Crystal & Symmetry & Theory & Computed band gap [eV] & experiment \\
\hline
BPON$_2$ & Cc & r²SCAN & 4.93 & - \\
HfTi$_4$Ta$_4$W & P4/m & r²SCAN & 0.00 & - \\
Li$_3$La$_5$Ti$_6$Nb$_2$O$_{26}$ & P2 & HSE06 & 3.66 & - \\
Mg$_3$V$_2$O$_8$ & R-3m & HSE06 & 4.98 & Mg3V2O8 (Cmce): optical gap = 3.85 eV (fundamental absorption boundary, optical absorption) \\
Mg8CuAg7Sb8 & F-43m & HSE06 & 0.00 & - \\
LiVO$_3$ & P2$_1$/c & DD-r2SCANH & 5.91 & LiVO3 (C2/c): band gap = 3.1 eV (powder, 295 K, diffuse reflectance) \\
Tl$_2$Pb$_2$O$_3$ & I2$_1$3 & HSE06 with spin-orbit coupling & 2.65 & - \\
LiAlS$_2$ & I-42d & evGW0 & 5.82 & - \\
MgGa2O4 & P213 & r²SCAN & 3.48 & - \\
Sn$_6$SiO$_8$ & F-43m & HSE06 & 2.20 & - \\
Vernier-phase Y$_7$O$_6$F$_9$ & - & r²SCAN & 4.72 & - \\
K$_3$Ga$_2$N$_3$ & Cmcm & HSE06 & 0.00 & - \\
Rb$_2$Mn$_3$Te$_4$ & Ibam & HSE06 & 2.75 & - \\
CaGaO(BO$_3$) & Ccc2 & r²SCAN & 4.68 & - \\
ZrTiO4 & C2 & HSE06 & 4.13 & ZrTiO4 (alloy, Pbcn): band gap = 3.65 eV (diffuse reflectance at room temperature) \\
TiIrPt6BeSi & I4mm & r²SCAN & 0.00 & - \\